DFT results

VPtS<sub>2</sub>Se<sub>2</sub> (space group P-3m1) by PBE => density of states within about 0.2 eV of the Fermi level 0.330 states/eV per atom, spin polarisation near the Fermi level 67.58 %, largest spin moment on one atom 1.538 μB
AlBNSb (space group P3m1) by rev-vdW-DF2 (remark: doubtful) => density of states within about 0.2 eV of the Fermi level 0.211 states/eV per atom
manganese titanate (MnTiO<sub>3</sub>) (space group R3c), under an applied pressure of 2 GPa by BLYP => largest spin moment on one atom 4.247 μB; vs experiment: MnTiO3 (R3c) at ambient pressure: ordered moment 3.9 μB (for Mn, at 2 K, by neutron diffraction)
Li<sub>3</sub>Ag<sub>3</sub>Sn<sub>2</sub> (space group R3m), uniaxial [1-100] strain of +0.5% by PBE => volume 18 Å³/atom
Si2GeSn (space group P3m1), +1.5% uniaxial strain along [0001] by LAK (remark: doubtful: so small a gap may close between the k-points) => calculated band gap 0.1 eV
SiGe (space group R3m), +1% equibiaxial strain in (0001), other strain components zero by r2SCAN => lowest optical phonon at the zone centre (negative if imaginary) 99.47 cm⁻¹
In<sub>4</sub>Al<sub>2</sub>P<sub>3</sub>Sb<sub>3</sub> (space group P3m1), uniaxial [0001] strain of +2.25% by PBEsol => mean transverse strain -0.493 %
Hg<sub>2</sub>NiF<sub>6</sub> (space group P4<sub>2</sub>/mnm) by r2SCAN => largest spin moment on one atom 1.760 μB
GaAlP<sub>2</sub> (space group P-4m2) by GFN1-xTB (tight binding) => volume 22 Å³/atom
thiospinel iron chromium sulfide, under an applied pressure of 5 GPa by PET-OMat-S (machine-learned potential) => volume 16 Å³/atom; vs experiment: FeCr2S4 (Fd-3m) at ambient pressure: volume 17.85 Å³/atom (diffraction)
In2PAs (space group Pm) by PBEsol => shear modulus (Hill average) 28.70 GPa, Young's modulus (Hill average) 74.33 GPa, Poisson's ratio (Hill average) 0.295, Vickers hardness (empirical estimate) 4.333 GPa, longitudinal speed of sound in a polycrystal 4.354 km/s, transverse speed of sound in a polycrystal 2.348 km/s
GaIn<sub>2</sub>NAs<sub>2</sub> (space group I-4m2) by PET-MAD-S 1.6+D3(BJ) (machine-learned potential) (remark: without LO-TO splitting) => top optical phonon 428 cm-1